Formula & Space group & Case & Theory & Remark & Total magnetic moment per atom [μ_B/atom] & experiment \\
\hline
Ni$_{7}$Pt & P$\bar{6}$m2, #187 & +1.5% strain applied along the [11$\bar{2}$0] axis & DFT (r2SCAN) & - & 0.7 & - \\
Pd3Co & P63/mmc & - & DFT (PBEsol) & - & 0.8 & Pd3Co (alloy, Fm-3m): saturation moment per atom = 0.85 μB (magnetic induction) \\
Cd$_{4}$Fe$_{5}$Mn & P4/mmm, #123 & - & HSE12 & - & 1.9 & - \\
RuTiZrPb$_{3}$O$_{9}$ & Amm2, #38 & under biaxial strain of -1.2% in the (100) plane & r2SCAN+rVV10 & - & 0.1 & - \\
Gd$_{3}$SbO$_{3}$ & C2/m, #12 & under 20 GPa pressure & hybrid DFT (HSE06) & not the ground state & 3.0 & - \\
hexagonal iron germanide & P6/mmm, #191 & - & DFT (PBEsol) & - & 0.6 & FeGe (B20, P213): saturation moment per atom = 0.5 μB (bulk, field-saturated helimagnet) \\
BiFePb$_{2}$O$_{6}$ & Fm$\bar{3}$m, #225 & - & PBEsol+SOC & - & 0.4 & - \\
Sr2FeO4 & I4/mmm & spins up-up-down-down & DFT (LDA) & - & 0.0 & - \\
L12 Pt$_{3}$Co & - & -0.75% strain applied along the [110] axis & DFT (r2SCAN) & - & 0.8 & unstrained Co0.25Pt0.75 (Pm-3m): saturation moment per atom = 0.7 μB \\
CrSn2 & P6222 & - & TASK & - & 1.4 & - \\
Pt$_{2}$Ni & Cmmm, #65 & - & SCAN & - & 0.5 & - \\
CsErS2 & R-3m & - & Hartree-Fock & - & 0.8 & - \\
CuPt$_{4}$Ni$_{3}$ & P4/mmm, #123 & - & PBEsol+SOC & - & 0.4 & - \\
Cu$_{3}$NiCo$_{4}$ & R$\bar{3}$m, #166 & under 7.5 GPa pressure & MS1 & - & 0.9 & - \\
Co$_{4}$Cu$_{3}$Si & I4/mmm, #139 & - & DFT (PBEsol) & - & 0.4 & - \\
tolbachite (CuCl2) & C2/m & - & DFT (LDA) & - & 0.3 & - \\
Pd$_{6}$FeHf & P4/mmm, #123 & - & WC & - & 0.5 & - \\
high-temperature tetragonal NiLa$_{2}$O$_{4}$ & - & +1.8% shear deformation between [100] and [001] & vdW-DF-cx & not the ground state & 0.1 & - \\
MnPd & P4/mmm & +3% biaxial strain in the (001) plane, other dimensions held & hybrid DFT (HSE06) & not the ground state & 2.4 & - \\
NbTiLu$_{2}$O$_{7}$ & Cm, #8 & - & DFT (r2SCAN) & - & 0.1 & - \\
L21 AlFeCo$_{2}$ & - & under biaxial strain of +1.6% in the (110) plane & hybrid DFT (HSE06) & - & 1.3 & unstrained AlFeCo2 (L2_1, Fm-3m): saturation moment per atom = 1.32 μB (4 K) \\
titanium tritelluride (TiTe$_{3}$) & P4/mmm, #123 & under biaxial strain of -2% in the (110) plane & vdW-DF2 & - & 0.5 & - \\
Co$_{4}$FeZr & F$\bar{4}$3m, #216 & under biaxial strain of -2.4% in the (001) plane & DFT (PBEsol) & - & 1.2 & - \\
Co$_{2}$CrGe Heusler alloy & - & under biaxial strain of -4.5% in the (110) plane & DFT (LDA) & - & 0.9 & - \\
Fe$_{4}$NbHf$_{2}$Ge$_{4}$ & Immm, #71 & - & DFT (PBEsol) & - & 0.4 & - \\
CoMo$_{5}$ & Cmmm, #65 & - & OFR2 & - & 0.4 & - \\
IrFe$_{6}$Si & R$\bar{3}$m, #166 & lattice fixed to that of Fe$_{6}$IrGa & HSE12 & - & 2.4 & - \\
Nb2RuIrO8 & Imm2 & +1% biaxial strain in the (001) plane & TPSS & - & 0.1 & - \\
Co$_{2}$MnB$_{4}$ & Immm, #71 & ↑↑↓↓ spin order & hybrid DFT (HSE06) & - & 0.0 & - \\
FePt & R$\bar{3}$m, #166 & - & DFT (LDA) & - & 1.6 & FePt (L1_0, P4/mmm): saturation moment per atom = 1.7 μB (approximate value, magnetometry) \\
Co$_{3}$V & I4/mmm, #139 & lattice fixed to that of VPd$_{3}$ & DFT (LDA) & doubtful & 0.7 & - \\
Pd$_{2}$Co & Cmcm, #63 & spin spiral with a rotation angle of 90° & hybrid DFT (HSE06) & - & 0.0 & - \\